HfSnPtSe3S3 [P1, triclinic]
functional: r²SCAN+rVV10
mean bond length at the Se site for 3-fold coordination: 2.637 Å

TiNb [Cmmm, orthorhombic]
functional: r2SCAN
ΔEf: 0.10 eV/atom

InGa6P5As2 [R3m, rhombohedral], ε = -2.25% along [11-20], all other strain components zero
functional: HSE06
frequency of the lowest Γ-point optical mode (negative values denote imaginary frequencies): 36.70 cm⁻¹

Pb2Sb2O4BrCl [Amm2], +0.8% uniaxial strain along [001]
functional: PBEsol
frequency of the lowest Γ-point optical mode (negative values denote imaginary frequencies): 59.54 cm⁻¹
relative permittivity εr (electronic contribution, averaged over directions): 6.148
static refractive index n(0) averaged over directions: 2.479

chalcopyrite AgFeSe2
functional: HSE06
calculated band-gap energy: 1.71 eV
measured: band gap 0.23 eV (chalcopyrite)

KLa2FeO6 [R-3]
functional: MACE-MPA-0 (machine-learned potential)
remark: without LO-TO splitting
highest-frequency Γ mode without LO–TO splitting: 431 cm⁻¹

BaSnBiTaO6 [Cm]
functional: SevenNet-0 (machine-learned potential)
ΔEf: -2.19 eV/atom

Nb3Au [Pm-3n], +3% biaxial strain in the (111) plane
functional: r²SCAN+SOC
volume per atom: 18.1 Å3/atom
measured: unstrained Nb3Au (Pm-3n): volume 17.66 Å³/atom (diffraction)

RaSnF6 [R-3, rhombohedral]
functional: r2SCAN
relative permittivity εr (electronic contribution, averaged over directions): 2.325
static refractive index n(0) averaged over directions: 1.525
optical anisotropy Δn (ne − no): 0.028

Ge3C [P-3m1]
functional: r2SCAN
incompressibility: 96 GPa

H4SnNBr3 [R3]
functional: PBEsol
average electron effective mass: 0.39 m_e

Ba2GeO4 [I4/mmm, tetragonal]
functional: r2SCAN
frequency of the lowest Γ-point optical mode (negative values denote imaginary frequencies): 104.2 cm⁻¹

In2Ga2AsSb3 [Pmm2, orthorhombic], (100) biaxial strain, ε = -1%
functional: rev-vdW-DF2
calculated band-gap energy: 0.00 eV

CdRuPdIn [F-43m, cubic]
functional: AM05
frequency of the lowest Γ-point optical mode (negative values denote imaginary frequencies): 146.0 cm⁻¹

K2NiF4-type Ca2SiO4
functional: r2SCAN
frequency of the lowest Γ-point optical mode (negative values denote imaginary frequencies): 202.1 cm⁻¹
relative permittivity εr (electronic contribution, averaged over directions): 3.498
static refractive index n(0) averaged over directions: 1.870
optical anisotropy Δn (ne − no): 0.005
measured: Ca2SiO4 (larnite): refractive index 1.715 (at 589 nm, single tabulated value); Ca2SiO4 (β, P21/c): size of the birefringence 0.016

AgAlSnS4 [I-4, tetragonal], +1.6% (001) biaxial strain, out-of-plane dimension fixed
functional: GLLB-SC
calculated band-gap energy: 3.05 eV

Mg3N2 [R-3c, rhombohedral], uniaxial [0001] strain of +1%
functional: PBEsol
calculated band-gap energy: 1.22 eV
measured: unstrained Mg3N2 (Ia-3): band gap 2.8 eV

InGaN2 [I-42d], -1% biaxial strain in the (001) plane
functional: r2SCAN
cell length a: 4.729 Å
lattice parameter c: 9.499 Å
crystallographic density Dx: 6.645 g/cc
average nearest-neighbor distance: 2.006 Å
minimum distance from Ga to its nearest neighbors: 1.957 Å
maximum first-shell bond length around gallium: 1.957 Å

InGaAlAs3 [P6_3mc, hexagonal]
functional: PET-OMat-S (machine-learned potential)
remark: without LO-TO splitting
highest-frequency Γ mode without LO–TO splitting: 350 cm⁻¹

Sn2SSe3 [Pm, monoclinic]
functional: DD-RSH-CAM+SOC
calculated minimum direct band gap: 1.628 eV

KNaSe [P4/nmm, tetragonal]
functional: GAM
C33: 32.41 GPa
C44: 10.37 GPa
Voigt-Reuss-Hill Poisson ratio ν_VRH: 0.257
longitudinal sound speed in the polycrystalline material: 3.609 km s⁻¹
polycrystalline transverse sound velocity: 2.064 km s⁻¹
θD from the mean sound velocity: 217.7 K

AgAlSe2 [P-4m2], +1.5% biaxial strain in the (001) plane
functional: RS-DDH
calculated band-gap energy: 1.69 eV
measured: unstrained AgAlSe2 (chalcopyrite, I-42d): band gap 2.55 eV

In5P4Sb [I-4, tetragonal]
functional: HSE06
volume per atom: 27.3 Å3/atom

Cs2Na3LiP2 [Pm, monoclinic]
functional: HSE06
volume per atom: 30.3 Å3/atom

ZnMoO4 [P2_1/c, monoclinic], (001) biaxial strain, ε = -1.5%
functional: HISS
calculated minimum direct band gap: 6.531 eV
measured: unstrained ZnMoO4 (wolframite, P2/c): band gap 3.22 eV

CrPd4Au [Pmmm]
functional: HISS
near-Fermi-level density of states (DOS, window half-width ≈ 0.4 eV): 0.390 states/eV per atom
spin polarization P close to the Fermi level: 6.67 %
highest spin moment of any atom: 3.736 Bohr magnetons

Nb2CuCS2 [P3m1, trigonal], pressurized to 5 GPa
functional: SevenNet-0 (machine-learned potential)
volume per atom: 14.4 Å3/atom

NaTlSe2 [P-6m2, hexagonal]
functional: PET-OMAD-S (machine-learned potential)
incompressibility: 22 GPa

Ba4Se3Te [Pmmm]
functional: LDA
ΔEf: -2.01 eV/atom

Mo3Ru [Immm, orthorhombic]
functional: LDA
volume per atom: 14.7 Å3/atom

Bi3AlSe6 [R3m]
functional: r²SCAN+D3(BJ)
calculated minimum direct band gap: 0.925 eV

LaAuSe2 [C2/m, monoclinic]
functional: PBEsol
frequency of the lowest Γ-point optical mode (negative values denote imaginary frequencies): 28.09 cm⁻¹